compound; symmetry; system; functional; calculated direct band gap [eV]; expt.
cubic K2SiF6; Fm-3m; +2% biaxial strain in the (001) plane; LDA; 7.886; unstrained K2SiF6 (Fm-3m): optical gap = 9.6 eV (powder, 7.3 K, exciton peak in synchrotron VUV luminescence excitation spectrum)